formula	symmetry	measured	functional	remark	result
CuF4Fe	I4/mcm	-	r2SCAN	-	density 5.05 g/cm³; energy above competing phases 116 meV/atom; cohesive energy 4.10 eV/atom; states at Fermi level 0.58 per eV per atom
MoO6Sr2Ti	I4/m	-	r2SCAN+U	-	formation energy -3.04 eV per atom
Al2BiI7	P2_1/m	-	r2SCAN+D4	-	density 4.39 g/cm³; energy above competing phases 70 meV/atom
In2Y	Imma	-	r2SCAN	-	bulk modulus 63 GPa
Au2S	Pn-3m	volume = 21.09 Å³/atom (diffraction)	HSEsol	-	volume 24.1 Å³ per atom
Zn2FeScO5	P63/mmc	-	r2SCAN+U	-	volume 11.6 Å³ per atom
Se2Th	Pnma	volume = 25.41 Å³/atom (diffraction)	rev-vdW-DF2	-	volume 25.4 Å³ per atom
Cs2O4Os	P-62m	-	r2SCAN	-	volume 20.2 Å³ per atom
CsCoBr3	P63/mmc	-	r2SCAN+U+rVV10	-	largest atomic moment 2.66 μB; magnetisation 0.00 T; lead of parallel spins over the best other order -5 meV per magnetic atom
Fe2NaO6Sr2	I4/mmm	-	r2SCAN	-	density 4.85 g/cm³; cohesive energy 5.02 eV/atom; states at Fermi level 0.07 per eV per atom
Rb2O2	Immm	-	G0W0@r2SCAN	-	least direct gap by G0W0 from r2SCAN 4.61 eV; excess of the least direct gap over the band gap by G0W0 from r2SCAN 0.06 eV
CKO5Pu	P6_3/mmc	-	r2SCAN	-	density 5.58 g/cm³; cohesive energy 5.69 eV/atom
F6InSc	Fm-3m	-	r2SCAN0	-	theoretical band gap 9.79 eV
Br3CrLi4Se2	P-3m1	-	r2SCAN+rVV10	-	formation energy -1.48 eV per atom
NaClO4·H2O	Pna21	NaClO4(H2O)1 (phase not stated): density = 2.02 g/cm³ (hexagonal)	r2SCAN+rVV10	-	density 2.17 g/cm³; energy above competing phases 43 meV/atom; cohesive energy 3.19 eV/atom
Cl3CsCu	P-1	-	r2SCAN+rVV10	the magnetic order is undecided	net magnetic moment 0.07 μB per atom